DFT results

## NaCa4Ta3O12 [Im-3m, No. 229]
DFT (PBEsol) results
remark: without LO-TO splitting
top zone-centre optical mode: 903 cm⁻¹

## HgSe [P3221, No. 154], +1.6% [1-100] uniaxial strain
HSE06 hybrid DFT results
cell volume per atom: 30 A^3/atom
experimental value: unstrained HgSe (F-43m): volume 28.15 Å³/atom (diffraction)